First-principles data

SrY2O4 (Cmcm) by DFT-r2SCAN -> shear modulus (Hill average) 63.74 GPa, Young's modulus (Hill average) 164.2 GPa, Poisson's ratio (Hill average) 0.288, longitudinal speed of sound in a polycrystal 6.384 km/s, transverse speed of sound in a polycrystal 3.485 km/s, elastic Debye temperature 470.3 K; vs experiment: SrY2O4 (Pnma): shear modulus 64 GPa (polycrystal, 99% dense, ultrasonic pulse-echo), Young's modulus 162 GPa (polycrystal, 298 K, 98.8% dense, ultrasonic pulse-echo), longitudinal speed of sound 6.175 km/s (polycrystal, 99% dense, ultrasonic pulse-echo), transverse speed of sound 3.479 km/s (polycrystal, 99% dense, ultrasonic pulse-echo), Debye temperature 471 K (polycrystal, 99% dense, from elastic constants, from ultrasonic speeds of sound)
Co2PdPtNi8 (C2/m) by EAM (force field) -> shear modulus (Hill average) 70.03 GPa, Young's modulus (Hill average) 186.8 GPa, highest zone-centre vibration of the computed cell 305.6 cm⁻¹, energy of mixing from CoPdNi4 and CoPtNi4 in the Cmmm structure 4.328 meV/atom, Poisson's ratio (Hill average) 0.334, longitudinal speed of sound in a polycrystal 5.117 km/s